DFT results

compound  space group  system  observed  theory  remark  result
MnCoPd₂Ni₂  P2/m  +1.5% uniaxial strain parallel to [010]  -  HISS  doubtful: it relaxed to a cell whose proportions differ from the given one's by over 8%  volume 13.9 Å³/atom
C₂H₆Br₅SeTa  Cmc2₁  +0.8% biaxial strain parallel to (100)  -  HSE06+D3(BJ)  -  volume 19.4 Å³/atom
MgMoN₂  P6₃/mmc  -  -  GW (G0W0 from PBEsol)  -  calculated band gap 1.31 eV
Lu3In3Se2S4  P1  -  -  GGA-PBEsol  without LO-TO splitting  highest zone-center phonon 265 cm-1
Y2MnS4  Fd-3m  +3% uniaxial strain along [001]  -  mBEEF  -  volume 24.9 Å³/atom
Ca₃As₂  P6₃/mmc  -  -  PET-OMat-S+D3(BJ) (machine-learned potential)  -  volume 32.0 Å³/atom
rock-salt SrO  Fm-3m  -  volume = 14.99 Å³/atom (diffraction)  SCAN  -  volume 17.2 Å³/atom
Pb₂HfNbO₆  P4/mmm  P4/mmm ordered phase, 33% dissimilar pairs  -  CHGNet 0.3.0 (machine-learned potential)  -  volume 14.1 Å³/atom
PbIn₂O₄  Fd-3m  -  -  BEEF-vdW  -  electron effective mass 6.54 m_e
SrZnGe₂O₆  R-3  -  -  mTASK  -  calculated smallest direct gap 5.473 eV
BaSr₂RhO₅  Immm  -  -  PBEsol+DMFT  -  largest lasting moment of a d shell in the paramagnet 0.432 μB; largest instantaneous moment of a d shell 1.378 μB; mass enhancement of the quasiparticles 1.463
ScAl2GaN4  Cmmm  -  -  r²SCAN  -  volume 9.4 Å³/atom